Simulation summary

DFT-LDA predicts that Pt [R-3m] has a volume of 14.8 Å³ per atom. In experiments on Pt (Fm-3m), the volume is 15.08 Å³/atom (diffraction). HSE06 hybrid DFT gives KNa2P [Pmmn] (biaxially strained by +0.75% in the (001) plane) (remark: without LO-TO splitting) a top optical phonon of 232 cm⁻¹. PET-OMat-S (machine-learned potential) predicts that TiV6Ga [Amm2] has a volume of 14.0 Å³ per atom. MS-B86bl predicts that Ag4SrP2 [R-3m] has an energy of formation of -0.27 eV per atom. DFT (PBEsol) predicts that Al3B3As4Sb2 [P3m1] (biaxially strained by +1.5% in the (0001) plane) has a lowest optical phonon at the zone centre (negative if imaginary) of 39.75 cm⁻¹. DFT (PBEsol) gives Ni2Ag3 [R-3m] an energy of formation of 0.23 eV per atom. SevenNet-l3i5 (machine-learned potential) predicts that Cd3In3P3Se2S [Cm] (at 0.5 GPa) (remark: without LO-TO splitting) has a top optical phonon of 320 cm⁻¹. DFT (PBEsol) predicts that GaAl6P4As3 [R3m] (biaxially strained by +1% in the (11-20) plane) has a lowest optical phonon at the zone centre (negative if imaginary) of 43.92 cm⁻¹, a mean electronic relative permittivity of 9.217 and a long-wavelength refractive index (mean over directions) of 3.036. r2SCAN+rVV10 predicts that ScInAl2N4 [P-4m2] has a mean electron mass of 0.29 electron masses. r2SCAN meta-GGA gives ordered Mg0.25Cd0.75Te [I-42m] a volume of 34.8 Å³ per atom. r2SCAN meta-GGA gives Zr2Ag3 [P4/nmm] (biaxially strained by +1% in the (100) plane) a volume of 19.4 Å³ per atom. r2SCAN meta-GGA gives VNi5 [F-43m] (in the unit cell of ZrNi5) a mean distance to the nearest neighbour of 2.483 Å and a mean distance from the V site to its 16 nearest neighbours of 2.787 Å. r2SCAN meta-GGA gives ordered MgIn1.5Ga0.5O4 [R-3m] a mean electron mass of 0.28 electron masses. r2SCAN meta-GGA gives NbNi3Si4 [R3] a calculated band gap of 0.00 eV. mBEEF predicts that CsNaCdS2 [I-4m2] has a mean electron mass of 0.32 electron masses. HISS gives Sr2NiCuSb2 [P-6m2] a bulk modulus of 57 GPa. DFT (PBEsol) predicts that BaPtZnIn [R3m] (+1.5% [0001] uniaxial strain) (remark: without LO-TO splitting) has a top optical phonon of 190 cm⁻¹. DFT (PBEsol) predicts that Ir5Cd [P4/mmm] has a bulk modulus of 290 GPa. HSE06 hybrid DFT predicts that BaAgBiSe3 [P2_1/m] has a volume of 29.2 Å³ per atom. SevenNet-l3i5 (machine-learned potential) predicts that Rh3CoGa2 [P2/m] has an energy of formation of -0.43 eV per atom. SCAN+rVV10 gives Hf2NbBi [P4/mmm] an energy of formation of -0.21 eV per atom. DFT-LDA gives CdSiN2 [I-42d] (remark: without LO-TO splitting) a top optical phonon of 910 cm⁻¹. HISS+SOC predicts that In3SbSe2 [Fmmm] has a calculated band gap of 0.00 eV. BEEF-vdW gives CdI2-type SiS2 (-1% [11-20] uniaxial strain) (remark: without LO-TO splitting) a top optical phonon of 568 cm⁻¹. When unstrained SiS2 (bulk chain structure of edge-sharing tetrahedra, Ibam) is measured, the highest zone-centre phonon is 630 cm⁻¹ (Raman).